- MoWN [P2/m]: GGA-PBE average DOS within approximately ±0.2 eV of the Fermi level 0.568 states/eV per atom
- ordered In0.5Ga0.5P0.5As0.5 [P3m1]: GGA-PBEsol unit cell dimension a 4.056 Å, c 6.743 Å, ρ 5.021 g/cm3, mean nearest-neighbour distance 2.472 Å
- ZrHfO3Se [Pmm2]: GGA-PBEsol incompressibility 68 GPa
- B1 barium monosulfide: r²SCAN mean atomic volume 33.4 Å3/atom [experiment: volume 32.58 Å³/atom (diffraction)]
- NiSnO3 [R3c]: SevenNet-l3i5 (machine-learned potential) mean atomic volume 11.4 Å3/atom
- CrNbO4 [Cmcm], on the lattice of CrVO4: GGA-PBEsol magnetic moment 0.50 μB per atom
- KH2PO3Te [Cm], uniaxial [010] strain of +2.4%, laterally clamped: r²SCAN energy difference ΔE with respect to the unstrained lattice 1.076 meV/atom, σ (uniaxial, tension positive) 1.187 GPa
- ordered MnS0.5Se0.5 [R-3m], +3% biaxial strain parallel to (0001): SevenNet-0 (machine-learned potential) mean atomic volume 19.3 Å3/atom
- InSc2YN4 [I-4m2]: LDA lowest zone-center optical phonon frequency (negative if imaginary) 142.5 1/cm
- TiZr2GeO8 [Cm], +2% biaxial strain parallel to (100): PET-OMAD-S (machine-learned potential) energy difference ΔE with respect to the unstrained lattice 6.520 meV/atom, mean in-plane stress σ∥ (positive = tensile) 3.908 GPa
- Al2SbAs [P-4m2]: GGA-PBEsol (remark: without LO-TO splitting) highest Γ-point phonon frequency 353 1/cm
- TaWTiN3 [P-62m]: r²SCAN (remark: doubtful: it includes the strain energy of another functional's geometry) ΔE relative to the P-6 configuration 2.499 meV/atom
- TiMgGeO5 [Amm2], +2.4% biaxial strain parallel to (010): GGA-PBEsol mean atomic volume 11.3 Å3/atom
- ordered Ca0.5Sr0.5SnO3 [P4/mmm]: rigid-ion Morse (force field) incompressibility 157 GPa
- monoclinic KO3Cl [P21/m]: GGA-PBEsol unit cell dimension a 4.626 Å, lattice constant b 5.597 Å, c 7.049 Å, ρ 2.359 g/cm3, mean nearest-neighbour distance 1.757 Å, lattice parameter β (conventional cell) 109.0 ° [experiment: a = 4.657, b = 5.591, c = 7.099 Å (single crystal, single-crystal X-ray diffraction, on the paper's own axes), density 2.338 g/cm³ (monoclinic, 293 K)]
- PtIrGeSi [Pm]: PET-OMat-S (machine-learned potential) mean atomic volume 15.6 Å3/atom